[HSE06] Ga3AlN4 (Cm): theoretical bandgap energy = 3.71 eV; vs measured: Ga3AlN4 (alloy, P63mc): band gap = 3.95 eV (film, 106 nm, 300 K, spectroscopic ellipsometry)
[r2SCAN+U] Cu₅FeO₈ (F4̄3m, #216): maximum magnetic moment on an individual atom = 3.71 μB, μ0M = 0.25 T, ferromagnetic stabilization energy relative to the lowest competing magnetic order = -89 meV per magnetic atom
[r²SCAN] CaBi₄O₉ (Cmc2₁, #36), (3 1 0) facet (remark: may be polar): surface energy σ = 0.81 J/m^2
[HSE06] BiInS₃ (P2₁/m, #11): theoretical bandgap energy = 1.96 eV; vs measured: BiInS3 (Pnma): band gap = 1.3 eV (film, 500 nm, optical absorption)
[r2SCAN+rVV10] Gd₂Sb (I4/mmm, #139): bulk elastic modulus = 63 GPa
[r²SCAN] NaCd (Fd-3m), (111) surface: work function = 2.45 eV
[r²SCAN] CuGaSnS4 (I-4): G = 26 GPa, tensile modulus = 65 GPa
[HSE06] SrGd₂O₄ (Pnma, #62): volume = 15.2 Å3/atom; vs measured: volume = 15.12 Å³/atom (diffraction)
[r2SCAN+rVV10] Sc₃RhAl₃Ge₂ (P6̄2m, #189), (101̄0) facet: surface energy σ = 1.58 J/m^2
[r²SCAN] L11 PdPt (R3̄m, #166): G = 58 GPa, tensile modulus = 159 GPa
[r²SCAN] zincblende ZnSe (F4̄3m, #216): band gap temperature coefficient near 300 K at fixed lattice (r2SCAN phonons) = -0.358 meV/K
[r2SCAN+rVV10] Ga₃SiCN₃ (Pmn2₁, #31): formation energy per atom = -0.63 eV per atom
[r2SCAN+rVV10] AgHg₂AlS₄ (I4̄2m, #121): volume = 23.2 Å3/atom
[r2SCAN+rVV10] GeTa₃Te₆ (Pnma, #62): volumetric mass density = 8.64 g/cc, formation energy ΔEcp relative to the most competing phases = 0 meV per atom, cohesive energy per atom = 4.84 eV per atom, Fermi-level density of states = 0.36 per eV per atom
[PBEsol] CoAl₅ (I4/mcm, #140), (1 0 0) facet, without spin polarization: work function = 4.25 eV
[r²SCAN] Sc2PdAg (Fm-3m), (331) surface: work function = 3.41 eV